PBEsol gives HfTiGe2O8 (I-4) a calculated band gap E_g of 2.67 eV.
CHGNet 0.3.0 (machine-learned potential) gives rutile hafnia (ε_[110] = +1%, uniaxial) an E_strained − E_unstrained of 1.312 meV per atom and a uniaxial stress σ (positive in tension) of 3.306 GPa.
r²SCAN predicts that Ca3Cu2O4Cl2 (I4/mmm) (ε_[001] = +2.4%, uniaxial) has a volume of 14.7 Å3/atom.
HSE06 predicts that Cd6SeS2Te3 (P31m) has a calculated lowest direct band-gap energy E_dir of 0.945 eV.
PBEsol predicts that RuFe2Pt (P4/mmm) (remark: not the ground state) has a minimum optical phonon frequency ω_min at the Γ point (imaginary modes negative) of 117.5 cm-1.
PET-OMat-S (machine-learned potential) predicts that NbNi9Zn2 (P4/mmm) has a VRH shear modulus G of 79.21 GPa, a Young's modulus E in the Hill approximation of 207.4 GPa, a second-order elastic constant C11 of 249.7 GPa, a second-order elastic constant C12 of 145.9 GPa, a second-order elastic constant C13 of 151.1 GPa and a second-order elastic constant C33 of 236.0 GPa.
PBE+D3 gives LiAgAsCl (Pmmn) (remark: doubtful: the k-mesh, or the interpolation on it, may be too coarse) a N(E) within ~0.2 eV of E_F of 0.220 states/eV per atom.
PBEsol gives delta′-dititanium nitride (I41/amd) a N(E) within ~0.2 eV of E_F of 0.417 states/eV per atom.
PBE gives C14 Laves phase ZrRe2 a volume of 17.5 Å3/atom.
LAK predicts that ordered Mg0.5Cd0.5O (R-3m) has a calculated lowest direct band-gap energy E_dir of 2.694 eV.
r²SCAN gives Ba2H3NO6 (P-62m) (on the lattice of Sr2H3NO6) a hole conductivity effective mass (directional harmonic mean) of 1.079 m_e.
AM05 gives defect chalcopyrite cadmium thiogallate a volume of 22.7 Å3/atom. In experiments on it, the volume is 22.37 Å³/atom (diffraction).
PET-MAD-S 1.6 (machine-learned potential) gives PbMg2Se3 (P-3m1) a VRH shear modulus G of 35.05 GPa, a Young's modulus E in the Hill approximation of 87.65 GPa, a second-order elastic constant C11 of 99.71 GPa, a second-order elastic constant C12 of 35.32 GPa, a second-order elastic constant C13 of 37.05 GPa and a second-order elastic constant C33 of 109.2 GPa.
rigid-ion Morse (force field) predicts that BaSrZr2O6 (Fm-3m) has a bulk modulus of 181 GPa.
PBE gives SnPbSi6 (R3m) a minimum optical phonon frequency ω_min at the Γ point (imaginary modes negative) of 52.10 cm-1.
TPSS predicts that Co2Pd (P4/mmm) has a volume of 16.0 Å3/atom.
HSE06@PBE predicts that tin monoxide (SnO) (Cmce) has a calculated band gap E_g of 2.09 eV. In the lab, SnO (P4/nmm) shows a band gap of 0.7 eV.
LDA predicts that CePtSi2 (Cmcm) (+1% (100) biaxial strain) has a N(E) within ~0.2 eV of E_F of 1.517 states/eV per atom, a spin polarisation in the vicinity of the Fermi level of 36.16 % and a maximum spin magnetic moment on a single atom of 0.217 μB. Experimentally, CePtSi2 (Cmcm) has an ordered moment of 0.45 μB (for Ce, averaged over a spin-density wave, at 0.3 K, by neutron diffraction, on a polycrystal).
r²SCAN+SOC predicts that Hf5ZrN6 (P-62m) (ε_[0001] = +1.5%, uniaxial) has a N(E) within ~0.4 eV of E_F of 0.265 states/eV per atom.
r²SCAN predicts that NiCu5 (C2/m) (-1% (001) biaxial strain) has a distance from nickel to the furthest atom in its first coordination sphere of 2.526 Å and a lattice strain perpendicular to the (001) planes of 0.724 %.
LDA predicts that NbMo3S8 (Imm2) (+0.8% (010) biaxial strain) (remark: doubtful) has a N(E) within ~0.4 eV of E_F of 0.239 states/eV per atom.
LDA gives Au8O3S (P-42m) an average electron effective mass of 0.61 m_e.
PBE predicts that CuGaBSe4 (I-4) has a volume of 21.0 Å3/atom.
r²SCAN predicts that Sr2MnO4 (I4/mmm) (+1% uniaxial strain along [110]) has a hole conductivity effective mass (directional harmonic mean) of 2.310 m_e, a maximum spin magnetic moment on a single atom of 2.739 μB, an E_strained − E_unstrained of 0.825 meV per atom and a uniaxial stress σ (positive in tension) of 2.312 GPa. Experimentally, unstrained Sr2MnO4 (K2NiF4 type, I4/mmm) has an ordered moment of 2.42 μB (for Mn, along c, neutron diffraction).